Calculated properties

* K₅AgTe₃ (space group P-62m): SevenNet-l3i5 (machine-learned potential) atomic volume 46.0 Å^3/atom
* Fe₃Co₃Ni₄ (space group P4mm), +2% axial strain in the [001] direction: PBE average strain perpendicular to the loading direction -0.641 %
* HfSiC₂ (space group P3m1), P3m1 ordered phase, 12% dissimilar pairs: LDA (remark: doubtful: it includes the strain energy of another functional's geometry) E_form -0.09 eV per atom
* Au2PbPAs (space group Amm2): PBE theoretical density 10.02 g/cc, average nearest-neighbour interatomic distance 2.477 angstrom, length of lattice vector a 11.64 angstrom, cell length b 3.414 angstrom, lattice constant c 11.79 angstrom, mean distance between the arsenic site and the 4 closest atoms 2.405 angstrom
* W2Al (space group P42/mnm): PBE stiffness matrix element C33 483.9 GPa, stiffness matrix element C44 99.12 GPa
* ordered Si₀.₅Sn₀.₅ (space group Cm), under biaxial strain of +2% in the (010) plane, other dimensions fixed: PBEsol theoretical E_gap 0.00 eV
* Li2TaNbO6 (space group Pmm2), +3.6% shear strain between [010] and [001]: PBE average nearest-neighbour interatomic distance 1.934 angstrom, smallest first-neighbour distance of niobium 1.789 angstrom, maximum first-shell bond length around niobium 2.014 angstrom
* Pb2HfZrO6 (space group P4/mmm): PBE (remark: doubtful: it includes the strain energy of another functional's geometry) E_form -2.49 eV per atom
* NaNbO₃ (space group Amm2), -1% axial strain in the [010] direction: PBEsol electron effective mass m* 0.47 m₀
* ordered VW₀.₅Mo₀.₅S₄ (space group P-6m2), -1% axial strain in the [1-100] direction: PBE+D3(BJ) DOS near E_F (about ±0.4 eV) 0.300 states/eV per atom, degree of spin polarisation around E_F -18.04 %, maximum site-projected spin moment 0.595 Bohr magnetons, ΔE vs. the undeformed cell 1.082 meV per atom, stress along the uniaxial loading direction (positive for tension) -2.042 GPa
* KGaSnO₄ (space group P6₃): PBEsol lowest zone-centre optic mode frequency (negative when imaginary) -94.24 cm-1, mean clamped-ion dielectric constant 3.157, long-wavelength refractive index n_∞ averaged over polarisation directions 1.777, extraordinary minus ordinary refractive index -0.034
* Sn₃S₂Se (space group P-3m1): r2SCAN (remark: without LO-TO splitting) highest Γ-point phonon frequency 224 cm-1
* WMo₂CrN₄ (space group P3m1), (0001) plane strained biaxially by -0.5%: MACE-MPA-0 (machine-learned potential) atomic volume 9.6 Å^3/atom
* TiNb₃Co₈ (space group P-4m2): PBEsol length of lattice vector a 4.676 angstrom, lattice constant c 6.612 angstrom, theoretical density 9.165 g/cc, average nearest-neighbour interatomic distance 2.459 angstrom
* cubic SrTiO3 (space group Pm-3m), -3% uniaxial strain along [111]: PBE atomic volume 12.1 Å^3/atom [experimental value: unstrained SrTiO3 (Pm-3m): volume 11.91 Å³/atom (diffraction)]
* Ni₂InSn (space group Fm-3m): PBE (remark: without LO-TO splitting) highest Γ-point phonon frequency 152 cm-1
* Ca2AsCl (space group P3m1): PBEsol atomic volume 29.1 Å^3/atom
* NbSiC₂ (space group P3m1): SCAN DOS near E_F (about ±0.2 eV) 0.570 states/eV per atom, mean magnitude of the group velocity on the Fermi surface 3.025 10⁵ m/s
* Cd6S5Se (space group P3m1): PET-MAD-S 1.6 (machine-learned potential) lowest zone-centre optic mode frequency (negative when imaginary) 22.24 cm-1
* MnS (space group I-4m2), under biaxial strain of +2% in the (001) plane, other dimensions fixed: PBE magnetization M 0.00 Bohr magnetons per atom
* PbTiO₂S (space group P4/mmm), at 2.5 GPa: PBE atomic volume 15.4 Å^3/atom
* Al₂GaP₂As (space group P3m1), under biaxial strain of +3% in the (10-10) plane, other dimensions fixed: PBE hole conductivity effective mass (directional harmonic mean) 0.180 m₀, ΔE vs. the undeformed cell 20.81 meV per atom, average of the two in-plane principal stresses (tension taken as positive) 4.857 GPa
* MoS₂, 2D sheet, at the lattice parameters of MoSe₂: HSE06 ionization potential 6.15 eV
* ordered Cd₀.₂₅Mg₀.₇₅S₀.₇₅Te₀.₂₅ (space group P3m1): PET-OMAD-S (machine-learned potential) Hill shear modulus 14.94 GPa, VRH Young's modulus 40.72 GPa, stiffness matrix element C11 72.68 GPa, stiffness matrix element C12 42.15 GPa, stiffness matrix element C13 35.60 GPa, stiffness matrix element C33 74.73 GPa